First-principles data

CS2 in Cmce by DFT-LDA (remark: doubtful: it relaxed to a cell whose proportions differ from the given one's by over 8%) → volume 21.8 Å³/atom
tetragonal SrSnO3 in I4/mcm by r2SCAN+D3(BJ) → volume 13.2 Å³/atom [experimental value: SrSnO3 (Pnma): volume 13.07 Å³/atom (diffraction)]